Simulation summary

- W8Al3Ga (Immm): PET-MAD-S 1.6 (machine-learned potential) heat of formation 0.01 eV per atom
- Zr2Al3 (P4/m): rSCAN heat of formation -0.54 eV per atom; vs measured: Zr2Al3 (orthorhombic Zr2Al3 type (oF40), Fdd2): formation enthalpy -298 kJ/mol (298 K, solution calorimetry in liquid Al)
- ScPtCu (Cmcm): HSE06 (remark: doubtful: it includes the strain energy of another functional's geometry) heat of formation -0.92 eV per atom
- CaZnAsN (P4/nmm): HSE06 heat of formation -0.36 eV per atom
- Ge3Si (P3m1): PBEsol heat of formation 0.02 eV per atom
- Rh3Ge2 (P-3m1): PET-MAD-S 1.6 (machine-learned potential) heat of formation -0.49 eV per atom
- Pt2NiAl (P4/mmm): HSE06 heat of formation -0.76 eV per atom
- ilmenite-type NaNbO3 (R-3): SevenNet-0+D3(BJ) (machine-learned potential) heat of formation -2.48 eV per atom; vs measured: NaNbO3 (rhombic, Pbcm): formation enthalpy -1325 kJ/mol (298 K)
- Hf3ZrH8 (I4/mmm): LDA heat of formation -0.73 eV per atom
- LuSc2S4 (C2/m): SevenNet-l3i5 (machine-learned potential) heat of formation -2.00 eV per atom
- Ca2RuN2 (I4/mmm): SCAN heat of formation -0.73 eV per atom
- CsZnP (P63/mmc): r2SCAN heat of formation -0.53 eV per atom
- K2Rb2SeTe (R3m): mBEEF heat of formation -1.21 eV per atom
- Au4S4I3Br (P1): optB88-vdW heat of formation -0.24 eV per atom
- CaSb2HfO6 (R3): TM heat of formation -2.38 eV per atom
- RbSr2TlI6 (R3): PET-OMAD-S+D3(BJ) (machine-learned potential) heat of formation -1.72 eV per atom